Calculated properties

According to r²SCAN, Al2FeLaO6 in Fm-3m (remark: not the ground state) has a volume per atom of 10.2 Å³/atom. At the LDA level, Fe in Fm-3m (remark: doubtful) shows a mean density of states in a window of roughly ±0.2 eV centred on EF of 1.560 states/eV per atom, an average electron speed at the Fermi level of 3.903 10⁵ m/s, a VRH shear modulus G of 201.7 GPa, a Hill Young's modulus EH of 507.8 GPa, a C11 of 513.9 GPa and a C12 of 269.6 GPa. As measured, Fe (Im-3m) has a shear modulus of 81.4 GPa (polycrystal, 293 K, soft). As measured, Fe (bcc, Im-3m) has a Young's modulus of 211 GPa. According to PBEsol, CdNa in Pmmn (+2.4% uniaxial strain along [100]) has a mean density of states in a window of roughly ±0.2 eV centred on EF of 0.400 states/eV per atom, an energy relative to the unstrained structure of 1.555 meV/atom and a longitudinal stress in uniaxial tension (+) or compression (−) of 0.833 GPa. At the LDA level, GaInO3 in R3c (+0.8% biaxial strain in the (11-20) plane) shows a volume per atom of 11.0 Å³/atom. In experiments on unstrained GaInO3 (P63/mmc), the volume is 11.42 Å³/atom (diffraction). According to r²SCAN+rVV10, WMo3S2Te6 in P-6m2 has a calculated VBM–CBM gap of 0.00 eV. At the SevenNet-l3i5 (machine-learned potential) level, BiIn2O6Y in P-3m1 shows a bulk modulus of 131 GPa. According to r²SCAN+rVV10, Ge2NiPt in Pmn21 (-0.5% biaxial strain in the (001) plane) has a mean density of states in a window of roughly ±0.2 eV centred on EF of 0.329 states/eV per atom. According to PET-OMat-S (machine-learned potential), Ru2Pd2Si3Ge in Pm has a bulk modulus of 176 GPa. According to HSEsol, HfMoO5 in I4mm (at 5 GPa) has a calculated direct band gap of 2.320 eV. According to PET-OMAD-S (machine-learned potential), Si5Sn in Imm2 (-2% biaxial strain in the (001) plane) has a volume per atom of 21.6 Å³/atom. According to PBE, GeO4Si in P21 (-1.5% biaxial strain in the (001) plane) has a unit-cell edge length a of 5.003 Å, a b-axis lattice constant of 5.039 Å, a c-axis lattice parameter of 7.164 Å, a mass per unit volume of 3.029 g/cm³, an average nearest-neighbour interatomic distance of 1.673 Å and a min. Ge–1NN distance of 1.754 Å. At the optB88-vdW level, CoPdSi2 in P21/m (remark: doubtful: it includes the strain energy of another functional's geometry) shows an E_f of -0.47 eV per atom.